## CrMo (space group Cmmm), 1 + 1 superlattice
PBEsol results
mean Mo–neighbor distance (8 nearest neighbors): 2.592 Å

## Ti2Nb2Si3Pd (space group Pmmm)
PET-OMAD-S (machine-learned potential) results
Debye temperature ΘD from the average sound velocity: 412.9 K

## Zn₃Mg₃SSe₅ (space group Cm, monoclinic), 2 + 2 superlattice
HSE06@PBE results
calculated Eg: 2.75 eV

## ZnPbCdMgTe₄ (space group Cm, monoclinic), 1 + 1 superlattice
PET-OMat-S (machine-learned potential) results
maximum phonon frequency at Γ (simulation cell): 234.8 cm^-1

## VNbTa₂C₂ (space group P3m1, trigonal), 1 + 1 superlattice
PBE results
formation energy: -0.56 eV per atom

## 6R-TaS₂
PBE+D3(BJ) results
density of states within about 0.4 eV of the Fermi energy: 0.509 states/eV per atom

## NbNI, free-standing 2D crystal
PBE+D3(BJ) results
vacuum work function: 3.66 eV

## InScN₂ (space group P3m1, trigonal), 1 + 1 superlattice
revPBE results
calculated Eg: 1.57 eV

## Th₂P₂SeS (space group P4mm, tetragonal), 1 + 1 superlattice
PBEsol results
formation energy: -1.55 eV per atom

## SnSb₂Te₄, free-standing 2D crystal, two layers, turned 180°, Te over Te
rVV10 results
EA: 4.49 eV

## SnGeSeS (space group Pm, monoclinic), 3 + 3 superlattice
PBE results
V/N: 24.5 Å^3/atom

## HfTiTaNbN4 (space group P2/m), 1 + 1 superlattice
PBE results
V/N: 10.7 Å^3/atom

## SiMoN₂ (space group P6₃/mmc, hexagonal)
PBE results
remark: doubtful: it includes the strain energy of another functional's geometry
formation energy: 0.00 eV per atom

## rhombohedral SnTe
r2SCAN results
V/N: 32.6 Å^3/atom
observed: SnTe (Fm-3m): volume 31.55 Å³/atom (diffraction)

## Al2Ga2P2AsSb (space group C2), 1 + 1 superlattice
PET-OMat-S (machine-learned potential) results
bulk modulus K: 65 GPa

## CoI₂, free-standing 2D crystal, two layers, turned 180°, I over I
LDA results
vacuum work function: 4.76 eV